| Formula | Space group | System | Method | Volume per atom [Å³/atom] | measured |
|---|---|---|---|---|---|
| CuSr2O4 | I4/mmm | - | DFT-PBEsol | 12.8 | - |
| RbBaSb | F-43m | - | DFT-r2SCAN | 49.5 | - |
| CdSiPBi | I2_12_12_1 | +2.4% uniaxial strain along [010] | r2SCAN+D4 | 26.5 | - |
| NiPtRu2 | Cmmm | +2.4% biaxial strain in the (100) plane | DFT-r2SCAN | 13.7 | - |
| ordered Mg0.5Cd0.5Sc4Zr | I4/mmm | - | DFT-PBEsol | 22.7 | - |
| LuTe | P-6m2 | - | DFT (LDA) | 25.7 | LuTe (Fm-3m): volume = 26.48 Å³/atom (diffraction) |
| TaW | Fd-3m | - | DFT (LDA) | 16.1 | - |
| AlNiPdTi | F-43m | - | OFR2 | 13.7 | - |